| crystal | symmetry | functional | computed bandgap [eV] | experiment |
|---|---|---|---|---|
| HfNbMn3Fe | P6_3mc | DFT (r2SCAN) | 0.00 | - |
| SrCuAsF7 | Pc | DFT (r2SCAN) | 1.38 | - |
| CuFeVSe4 | Imma | r²SCAN+rVV10 | 0.00 | - |
| Ge3SiTe5 | Cm | r²SCAN+rVV10 | 0.00 | - |
| LaBiFe2O6 | R3 | hybrid DFT (HSE06) | 3.26 | LaBiFe2O6 (orthorhombic perovskite, Pnma): band gap 2.17 eV (ceramic, UV-Vis-NIR diffuse reflectance) |
| ZrAg4As3 | Cmcm | r²SCAN+rVV10 | 0.00 | - |
| Co8Ni3 | C2/m | DFT (r2SCAN) | 0.00 | - |
| SnGe2Sb | Imma | r²SCAN+rVV10 | 0.00 | - |
| LuAl3O6 | C2/c | r²SCAN+rVV10 | 5.13 | - |
| GaRhSb2O8 | Imm2 | r²SCANh | 1.47 | - |
| Zn2ScAlSe5 | R3m | hybrid DFT (HSE06) | 0.92 | - |
| Cr(NH3)4ICl2 | C2/m | hybrid DFT (HSE06) | 4.17 | - |
| GaTi3N4 | R-3m | DFT (r2SCAN) | 0.00 | - |
| Na2SrSi4 | I-42m | DFT (r2SCAN) | 1.41 | - |
| WCu3 | P1 | DFT (r2SCAN) | 0.00 | - |
| AcBiThO6 | Imm2 | DFT (r2SCAN) | 0.16 | - |